Simulation summary

We ran AM05 on CrVO4-type PVO4 (space group Cmcm) (remark: not the ground state) and found that its largest single-site spin moment (m_max) is 1.886 μB. In experiments on it, the ordered moment is 0.8 μB (for V, 2 K, neutron powder diffraction). We ran PET-MAD-S 1.6 (machine-learned potential) on the Hf_Nb defect (15-fold site) in monoclinic Sn2AlNb5 (space group C2/c) (1 out of 20) (remark: doubtful) and found that its substitution energy E_sub is -0.4 eV. When the (100) surface of Pd6CuAl2 (space group Fmmm) (6.0 Å film) is calculated with hybrid DFT (HSE06), the electron work function is 4.6 eV. We ran DFT-PBEsol on the (101) surface of tetragonal Al4NiY2Si2 (space group I4/mmm) (8.0 Å thick film) and found that its surface energy γ is 1.5 J/m². We ran r2SCAN0 on monoclinic Ti3PbO7 (space group P2_1/m) and found that its calculated band gap is 4.3 eV. When the Al_V (q = 0) defect in monoclinic Al3V2 (space group C2/m) (30-atom supercell) is calculated with DFT-PBEsol, the N(E) within ~0.4 eV of EF is 0.504 states/eV per atom. We ran hybrid DFT (HSE06) on a (100) surface slab of chromium phosphide (approximately 9 Å thick, with V on the outermost Cr sites) (remark: doubtful) and found that its electron work function is 4.2 eV. When a neutral Cr vacancy (next to 8 Cr) in VCr5 (space group Cmmm) (24-atom cell) is calculated with mTASK, the N(E) within ~0.4 eV of EF is 0.650 states/eV per atom. We ran DFT-PBEsol on the (110) surface of orthorhombic Pt2ZrMg3 (space group Pmc2_1) (11.2 Å thick film) and found that its surface energy γ is 1.5 J/m². When the (100) surface of tetragonal TiZrSi (space group P4/nmm) (3.8 Å thick film) is calculated with PET-OMAD-S (machine-learned potential), the surface energy γ is 2.1 J/m². When HfPtPd2 (space group P4/mmm) is calculated with TPSS, the N(E) within ~0.4 eV of EF is 0.363 states/eV per atom. We ran DFT (r2SCAN) on the Ti_Sc defect (4-fold site) in rhombohedral Sc4MgCaO8 (space group R3m) (1 out of 16) (remark: doubtful: the run may have ended in a false, metastable or unconverged electronic or spin state) and found that its substitution energy E_sub is 2.3 eV. We ran WC on tetragonal Co2HfB2 (space group I4/mmm) and found that its N(E) within ~0.4 eV of EF is 0.451 states/eV per atom. When the (100) surface of tetragonal Cu3TiHf (space group P4/nmm) (9.5 Å thick film) is calculated with DFT (LDA), the electron work function is 3.7 eV. When the (110) surface of monoclinic MgSbSe2Br (space group C2/m) (11.3 Å thick film) is calculated with hybrid DFT (HSE06), the ionization potential is 6.2 eV. When the (11-20) surface of rhombohedral NbCaO3 (space group R3c) (8.3 Å thick film) is calculated with DFT (r2SCAN), the N(E) within ~0.2 eV of EF is 0.358 states/eV per atom. We ran hybrid DFT (HSE06) on the (100) surface of In5AsSb4 (space group I-4) (10.2 Å film) (remark: doubtful: the cells may differ in a second way, such as a distortion that only some of them made, so their differences needn't come from the stated change) and found that its EA is 3.8 eV. We ran DFT-PBEsol on the V_O (q = 0) defect in trigonal CoRhSrO6 (space group P312) (27-atom supercell, referenced to the pure elements) (remark: doubtful) and found that its energy of formation is 1.4 eV. When the (11-20) surface of rhombohedral Cd5SSeTe3 (space group R3m) (6.7 Å thick film) is calculated with PET-OMat-S (machine-learned potential), the surface energy γ is 0.2 J/m². When the (100) surface of tetragonal AgHfGe2 (space group P4/nmm) (3.8 Å thick film) is calculated with r2SCAN+SOC, the electron work function is 4.6 eV. When the Mn_Rh defect in trigonal RhTeBr (space group P3m1) (1 out of 9) is calculated with r2SCAN+rVV10, the lattice parameter a is 3.739 Å, the lattice constant c is 6.287 Å, the ⟨dNN⟩ (dopant site, 6-fold coordination) is 2.693 Å and the lattice volume change on a per-atom basis is 0.691 %. We ran DFT (r2SCAN) on the (100) surface of tetragonal Y2NBi (space group P4/nmm) (11.3 Å thick film) and found that its N(E) within ~0.2 eV of EF is 0.104 states/eV per atom. We ran HSE06+D3(BJ) on triclinic ordered BiI2.5Br0.5 (space group P1) and found that its volume per atom is 39 Å³/atom. We ran HSE12s on the (10-11) surface of rhombohedral Sn4ZnRh2 (space group R-3m) (11.1 Å thick film) and found that its calculated band gap is 0.0 eV. We ran RS-DDH on orthorhombic gallium(II) sulfide (space group Pnnm) and found that its calculated widest band gap in the vicinity of the Fermi level is 2.859 eV and its calculated electronic gap between occupied and empty levels is 2.859 eV. Experiment gives GaS (beta, hexagonal layered, P63/mmc) a band gap of 2.62 eV (single crystal, 10 K, optical transmission). We ran DFT (r2SCAN) on Ga3Al2Sb5 (space group C2) and found that its calculated widest band gap in the vicinity of the Fermi level is 1.021 eV and its calculated electronic gap between occupied and empty levels is 1.021 eV. As measured, Al0.4Ga0.6Sb (alloy, F-43m) has a band gap of 1.16 eV (300 K, cast ingot, p-type 8.6e17 to 2.8e18 cm-3, optical). We ran DFT-PBEsol on the Pt_Pd defect in cubic PdSrSi (space group P2_13) (1 out of 16) and found that its N(E) within ~0.4 eV of EF is 0.315 states/eV per atom. We ran r2SCAN+rVV10 on the Cu_Se defect (site 1 of 2) in γ-indium monoselenide (1 out of 14) and found that its lattice parameter a is 3.999 Å, its lattice constant c is 24.38 Å, its ⟨dNN⟩ (dopant site, 3-fold coordination) is 2.719 Å and its lattice volume change on a per-atom basis is -4.754 %. When the (100) surface of tetragonal V3B2 (space group P4/mbm) (8.5 Å thick film) is calculated with DFT (LDA), the electron work function is 4.5 eV. When monoclinic Pb6S5Te (space group C2/m) is calculated with DFT-PBEsol, the volume per atom is 27 Å³/atom. We ran DFT (r2SCAN) on Sn substituting for Ga (14-fold site) in ScRuGa3 (space group Pm-3m) (1 in 18) and found that its lattice parameter a is 6.238 Å, its ⟨dNN⟩ (dopant site, 14-fold coordination) is 3.111 Å and its lattice volume change on a per-atom basis is 1.053 %. When the Cu_Zn defect in hexagonal PbZnBa (space group P6_3/mmc) (1 out of 8) is calculated with DFT (r2SCAN), the substitution energy E_sub is 0.5 eV.